DFT results

formula, space group, experimental value, functional, refractive index, birefringence
LiC2O2, C2/m, -, "r2SCAN, of the electrons alone", 1.664, 0.307
KHgAu5S4, P2/m, -, "r2SCAN, of the electrons alone", 2.214, 0.388
Rb3LuGe3O9, C2221, -, "r2SCAN, of the electrons alone, at long wavelengths", 1.635, 0.053
xenotime ErPO4, -, "refractive index 1.852 (at 589 nm, along c)", "r2SCAN, of the electrons alone, at long wavelengths", 1.766, 0.095
LiCdInS2, R3m, -, "r2SCAN, of the electrons alone", 2.499, 0.024
GeCl3, R-3, -, "r2SCAN, of the electrons alone", 1.650, 0.012
orthorhombic Sc2Mo3O12, -, -, "r2SCAN, of the electrons alone, at long wavelengths", 1.784, 0.031
RbNaSc2O4, P2/m, -, "r2SCAN, of the electrons alone", 1.913, 0.162
InNbO4, P2/c, -, "r2SCAN, of the electrons alone, at long wavelengths", 2.199, 0.106
ZrO2, Pnma, "ZrO2 (baddeleyite, P21/c): size of the birefringence 0.07 (single crystal, at 589 nm); ZrO2 (phase not stated): refractive index 2.2 (at 633 nm)", "r2SCAN, of the electrons alone, at long wavelengths", 2.180, 0.108
TlAuHfTe3, P2_1/m, -, "r2SCAN, of the electrons alone, at long wavelengths", 3.592, 0.570
spinel Ge3N4, -, refractive index 2.4 (Brillouin scattering combined with laser ultrasonics), "r2SCAN, of the electrons alone, at long wavelengths", 2.512, 0.000